CsBiFeI$_{7}$ (space group R3m) | DFT-PBE | formation energy -0.58 eV/atom
ι-Ce$_{7}$O$_{12}$ | DFT-r2SCAN | formation energy -3.75 eV/atom
LiMg$_{2}$MnO$_{4}$ (space group Cmce) | DFT-PBE | formation energy -2.27 eV/atom
ThIrI (space group P4/nmm) | r2SCAN+rVV10 | formation energy -1.07 eV/atom
Rb$_{8}$O$_{3}$ (space group Pm-3m) | r2SCAN+rVV10 | formation energy -0.80 eV/atom
CsFeSiO4 (space group P63) | r2SCAN+U+rVV10 | formation energy -2.42 eV/atom
WOsSi3 (space group I4mm), no spin | DFT-r2SCAN | formation energy -0.17 eV/atom
Cs$_{4}$Sb$_{2}$I$_{3}$Cl$_{9}$ (space group Amm2) | HSEsol | formation energy -1.35 eV/atom
Ag$_{3}$F$_{2}$ (space group C2/m) | DFT-HSE06 | formation energy -0.86 eV/atom
NaFeZr$_{2}$F$_{11}$ (space group C2/m) | r2SCAN+U | formation energy -3.64 eV/atom
Na$_{3}$CuSe$_{2}$ (space group P4$_{2}$/mcm) | r2SCAN+rVV10 | formation energy -0.92 eV/atom
InNbS$_{2}$ (space group P-6m2) | DFT-r2SCAN | formation energy -1.04 eV/atom
AuCl (space group Cmcm) | r2SCAN+D4 | formation energy -0.26 eV/atom [observed: AuCl (I41/amd): formation enthalpy -0.18 eV/atom (298 K, thermochemical tables)]
K$_{2}$PdSe$_{2}$ (space group Immm) | DFT-r2SCAN | formation energy -1.06 eV/atom
TlSrBr$_{3}$ (space group Pnma) | DFT-r2SCAN | formation energy -1.85 eV/atom
Al$_{2}$SiCN$_{2}$ (space group R3m) | DFT-r2SCAN | formation energy -1.16 eV/atom